First-principles data

formula, space group, system, functional, remark, result, experiment
Co2PtCu, P-3m1, -, r2SCAN meta-GGA, the magnetic order is undecided, "maximum local magnetic moment 2.08 μ_B; magnetization 0.00 T; unsigned degree of spin polarisation at EF 0.0 %; lowest energy among non-FM spin configurations, referenced to FM 0.0 meV per magnetic atom", -
La3Rh4Ge4, Immm, -, r2SCAN meta-GGA, -, net magnetization 0.00 μB per atom, -
Pd3Pb, Pm-3m, -, DFT (PBE), -, formation enthalpy -0.28 eV atom⁻¹, "formation enthalpy = -118 kJ/mol, or -0.307 eV per atom (give or take 0.032, by direct synthesis calorimetry)"
"SiH2(NEt2)2, 100 °C", -, -, our DFT code (PBE-D3), -, transition-state energy on oxide -0.03 eV; energy of reaction on the oxide -0.70 eV; log (base 10) of the selectivity factor for oxide 7.52; log10 of the dose required to coat the hole (Pa·s) 3.39, -
Lu3Ni7B2, P63/mmc, -, r2SCAN meta-GGA, -, net magnetization 0.00 μB per atom, -
"Si: the Si(001) surface with 4 O added, structure 0f8189", -, -, r2SCAN meta-GGA, -, energy referenced to the starting point -2.29 eV, -
"SnO:Na ([Na] = 10^19.7 cm⁻³, growth temperature 475 °C, anion share 1)", -, -, VASP (PBEsol with hybrid band edges), "in holes, at the solubility limit", log10 of the doping limit per cubic centimeter 18.50, -
CuNiNb2Se6, R3m, -, r²SCAN+rVV10, -, net magnetization 0.00 μB per atom, -
indium(I) chloride, Cm, -, r2SCAN meta-GGA, -, ρ 4.11 g cm⁻³; cohesive energy Ec 2.79 eV atom⁻¹, "InCl (P213): density = 4.2 g/cm³, cohesive energy = 2.95 eV per atom"
Si2O3Cl2, C2, -, optB86b-vdW, -, formation enthalpy -2.32 eV atom⁻¹, -
CaW2Al4, I4/mmm, -, r2SCAN meta-GGA, -, net magnetization 0.00 μB per atom, -
"Ru: the Ru(0001) surface with 1 C, 2 N and 2 H added, structure c755e9", -, -, r2SCAN meta-GGA, -, energy referenced to the starting point -4.11 eV, -
MgRh2Ge, Fm-3m, interstitial H, r2SCAN meta-GGA, -, binding energy for single-H insertion -0.95 eV; volume change on inserting one H atom 5.7 Å^3; change in the cell's net magnetic moment due to a single hydrogen interstitial 0.00 μ_B, -
InGaS3, P-1, H interstitial (H_i), "the study of a defect (r²SCAN, against HSE06's band edges)", -, "defect formation energy for a midgap Fermi level, minimized over the allowed atomic chemical potentials 0.97 eV", -
zinc aluminum selenide, I-4, "(102) slab, atoms: as cut", band alignment in G0W0 (on r²SCAN's bands), -, G0W0 ionization potential 6.93 eV; EA (G0W0) 2.96 eV, -
thorite (thorium silicate), -, -, r²SCAN+rVV10, -, cell volume per atom 13.4 A^3/atom, volume = 13.45 Å³/atom (diffraction)